{"compound": "TaCu", "space_group": "P-6m2", "method": "HSE12s+SOC", "elastic stiffness c13 [GPa]": 68.50, "elastic stiffness c33 [GPa]": 269.1, "elastic stiffness c44 [GPa]": 43.03, "VRH Poisson's ratio": 0.340, "vL (polycrystal) [km/s]": 4.160, "aggregate shear-wave velocity VS [km/s]": 2.049}
{"compound": "tetragonal C4 Cd1 Hg1 N4 S4", "space_group": "I-4", "system": "uniaxial [100] strain of +1.5%", "method": "r²SCAN", "static dielectric constant κ": 6.8}
{"compound": "orthorhombic Ga1 In1 S3", "space_group": "Cmc21", "method": "HSE06+D3(BJ)", "remark": "without LO-TO splitting", "highest-frequency Γ mode without LO–TO splitting [1/cm]": 407}
{"compound": "orthorhombic Cd2 Mg3 S3 Se2", "space_group": "Imm2", "method": "r²SCAN", "hole effective mass (harmonic mean over directions) [m_0]": 0.556}
{"compound": "rhombohedral B4 C1 Cl6 O1", "space_group": "R3m", "method": "r2SCAN+D3(BJ)", "remark": "without LO-TO splitting", "highest-frequency Γ mode without LO–TO splitting [1/cm]": 2195}
{"compound": "rhombohedral Ga1 In1 P1 Sb1", "space_group": "R3m", "system": "in the InAlPSb lattice", "method": "MACE-MPA-0 (machine-learned potential)", "lowest optical-branch frequency at the BZ center (negative for an imaginary mode) [1/cm]": 33.35}
{"compound": "InAl3PSb3", "space_group": "R3m", "system": "-3% uniaxial strain along [11-20]", "method": "LDA", "computed band-gap energy [eV]": 0.20}
{"compound": "Cs4ZnAsP", "space_group": "R3m", "method": "r²SCAN", "conduction-band effective mass [m_0]": 0.30}
{"compound": "In4HfO8", "space_group": "C2/m", "method": "MACE-MPA-0 (machine-learned potential)", "Hill shear modulus [GPa]": 44.67, "Young's modulus (Voigt–Reuss–Hill average) [GPa]": 119.0, "VRH Poisson's ratio": 0.332, "vL (polycrystal) [km/s]": 5.251, "aggregate shear-wave velocity VS [km/s]": 2.631, "θD from elastic constants [K]": 355.0}
{"compound": "MAX-phase V2GaC", "system": "+1.5% biaxial strain parallel to (0001)", "method": "PBEsol", "lowest optical-branch frequency at the BZ center (negative for an imaginary mode) [1/cm]": 99.65}
{"compound": "B2 FeAl", "method": "r²SCAN", "cell volume per atom [Å3/atom]": 11.6, "measured": "volume 12.32 Å³/atom (diffraction)"}
{"compound": "CaTl2I4", "space_group": "C2/m", "system": "-1.2% uniaxial strain along [010]", "method": "AM05", "computed band-gap energy [eV]": 2.39}
{"compound": "trigonal Mo1 Ta2 W3", "space_group": "P-3m1", "method": "LDA", "density of electronic states g(E) within roughly 0.2 eV on either side of the Fermi level [states/eV per atom]": 0.448}
{"compound": "monoclinic Ge1 S2 Se1 Sn2", "space_group": "Cm", "method": "PBEsol", "average distance d_avg from Se to the 6 nearest atoms [Å]": 2.862, "average distance d_avg from S to the 6 nearest atoms [Å]": 2.857}
{"compound": "AlInPSb", "space_group": "Cm", "method": "r2SCAN+SOC", "hole effective mass (harmonic mean over directions) [m_0]": 0.180, "mixing enthalpy with respect to Cm Al2PSb and Cm In2PSb [meV atom⁻¹]": -3.920}
{"compound": "tetragonal In1 Ir2 Zr1", "space_group": "I4/mmm", "method": "BLYP", "cell volume per atom [Å3/atom]": 18.3}
{"compound": "monoclinic Ge2 O6 Zr1", "space_group": "Cm", "method": "rigid-ion Morse (force field)", "remark": "doubtful", "cell volume per atom [Å3/atom]": 10.9}
{"compound": "Ti2SeO", "space_group": "P-62m", "method": "MACE-MPA-0 (machine-learned potential)", "maximum phonon frequency at Γ (simulation cell) [1/cm]": 360.5}
{"compound": "Ge2ZnS2Te", "space_group": "P3m1", "system": "on the lattice of Ge2SnS2Te", "method": "r²SCAN", "remark": "without LO-TO splitting", "highest-frequency Γ mode without LO–TO splitting [1/cm]": 290}
{"compound": "triclinic As2 Cd3 O8", "space_group": "P-1", "method": "PBEsol", "bulk modulus K [GPa]": 58}
{"compound": "1T-HfSe2", "space_group": "P-3m1", "method": "sX-LDA", "computed band-gap energy [eV]": 0.75, "measured": "band gap 1.1 eV"}
{"compound": "tetragonal Ni1 Rh5", "space_group": "P4/mmm", "system": "uniaxial ε_[001] = +2%, ε⊥ = 0", "method": "HSE06", "density of electronic states g(E) within roughly 0.2 eV on either side of the Fermi level [states/eV per atom]": 0.861, "energy relative to the unstrained structure [meV atom⁻¹]": 6.589, "uniaxial stress (+ tensile, − compressive) [GPa]": 7.730}
{"compound": "trigonal Al1 In1 Mo2 O8", "space_group": "P-3m1", "system": "-0.5% biaxial strain parallel to (0001)", "method": "r²SCAN", "lowest optical-branch frequency at the BZ center (negative for an imaginary mode) [1/cm]": -40.94, "mean clamped-ion dielectric constant": 3.493, "mean long-wavelength refractive index": 1.869, "signed birefringence (nε − nω)": -0.086}
{"compound": "triclinic Cl5 H2 In1", "space_group": "P1", "method": "HSE06+D3(BJ)", "cell volume per atom [Å3/atom]": 24.3}